DFT results

[DFT-PBEsol] hexagonal C2Ge3Si in P63/mmc, #194: average volume per atom = 13 Å³/atom
[DFT-PBEsol] monoclinic HfO6RuSr2 in C2/m, #12: average volume per atom = 13 Å³/atom
[DFT-r2SCAN] HfRhSi in P-62m: average volume per atom = 16 Å³/atom
[DFT-PBEsol] Cs2SnI6 in Fm-3m, -2% biaxial strain in the (001) plane: average volume per atom = 42 Å³/atom [experimental value: unstrained Cs2SnI6 (Fm-3m): volume 43.67 Å³/atom (293 K, diffraction)]